Computed values

[r²SCAN] (310) orthorhombic vanadium disilicide surface (No. 68): work function = 4.3 eV; vs experiment: VSi2 (P6222): work function 3.2 eV (298 K)
[r²SCAN] monoclinic BaGeSi (No. 11): formation enthalpy = -0.5 eV atom⁻¹
[r²SCAN+rVV10] orthorhombic scandium monoboride (No. 63): mean atomic volume = 13 Å³/atom
[HSE06 with independent particles] tetragonal GeSi5 (No. 119), wavelength: 800: independent-particle optical dielectric constant from the HSE06 band structure = 10.59
[r²SCAN] rhombohedral Fe2Al2SiTe2 (No. 166): magnetic moment per atom = 0.0 μB/atom
[r²SCAN] rhombohedral Sr3PbO4 (No. 160): volumetric mass density = 6.35 g cm⁻³, E_hull (compound itself excluded from the hull) = 12 meV per atom, cohesive energy (E_coh) = 4.96 eV atom⁻¹
[r²SCAN] (010) monoclinic Co3TiO8 surface (No. 14): work function = 7.3 eV
[GGA-PBEsol] (0001) hexagonal MgNbB4 surface (No. 191): work function = 3.6 eV
[anisotropic Eliashberg theory in r²SCAN] rhombohedral SrPt2Al (No. 166): superconducting transition temperature from anisotropic Eliashberg theory with the r2SCAN functional = 0.0 K
[DD-r²SCANH with spin-orbit coupling] monoclinic Cs5SnP3 (No. 14): lowest direct band-to-band transition energy minus band gap in DD-r2SCANH = 0.04 eV
[r²SCAN+rVV10] rhombohedral Al6Sb4Te3 (No. 146): mean atomic volume = 30 Å³/atom
[a learned potential, on a structure that the potential relaxed and DFT didn't] Cs2SnSi3As6 (C2/c): MLIP-relaxed volume (no DFT relaxation) = 27.86 Å³/atom, formation energy from a machine-learning potential on its own relaxed structure without DFT relaxation = -0.315 eV atom⁻¹, ΔE_MLIP vs. competing phases (MLIP-relaxed, not DFT-relaxed) = 14 meV per atom
[an optimally tuned hybrid (PBE-based, with a spin-orbit correction)] Cs2HgSnTe4 (Fddd): calculated optimally tuned hybrid-functional separation between the lowest direct gap and the fundamental gap = 0.00 eV
[HSE] orthorhombic Ru2OsAl6 (No. 21): formation enthalpy = -0.8 eV atom⁻¹
[Boltzmann equation in r²SCAN+U] NiPtO3 (R3c), temperature: 300: r2SCAN+U BTE mode-averaged phonon linewidth normalized by frequency at 300 K = 0.71 %, proportion of κ_lat due to intermode phonon tunnelling at 300 K (Boltzmann transport, r²SCAN+U) = 0.51 %
[r²SCAN] orthorhombic Ru4BeSi2 (No. 62): formation enthalpy = -0.4 eV atom⁻¹
[perturbation theory (r²SCAN)] monoclinic Ag2SiTe3 (No. 9), temperature: 600, bands: hse06, carriers: electrons, doping: 19: AMSET input high-frequency relative permittivity = 10.9
[r²SCAN] orthorhombic MgAl2Ti3O10 (No. 38): compression modulus = 192 GPa
[r²SCAN+rVV10] orthorhombic HgSn6 (No. 63): mean atomic volume = 32 Å³/atom
[r²SCAN] tetragonal RuBe3 (No. 107): formation enthalpy = -0.4 eV atom⁻¹
[r²SCAN+rVV10] monoclinic GST124 (No. 12): volumetric mass density = 6.19 g cm⁻³, E_hull (compound itself excluded from the hull) = 6 meV per atom, cohesive energy (E_coh) = 2.92 eV atom⁻¹; vs experiment: GeSb2Te4 (stable, layered, R-3m): density 6.467 g/cm³ (calculated from lattice parameters)
[HSE] tetragonal zirconium titanate (No. 88): calculated Eg (direct) = 5.02 eV, calculated Eg^SOC = 4.89 eV; vs experiment: ZrTiO4 (alloy, Pbcn): band gap 3.65 eV (diffuse reflectance at room temperature)
[r²SCAN+U] rhombohedral Ni3MoO6 (No. 146): volumetric mass density = 5.96 g cm⁻³, E_hull (compound itself excluded from the hull) = 66 meV per atom
[r²SCAN] AlHf6O9N3 (R3): volumetric mass density = 9.90 g cm⁻³, E_hull (compound itself excluded from the hull) = 54 meV per atom, cohesive energy (E_coh) = 7.48 eV atom⁻¹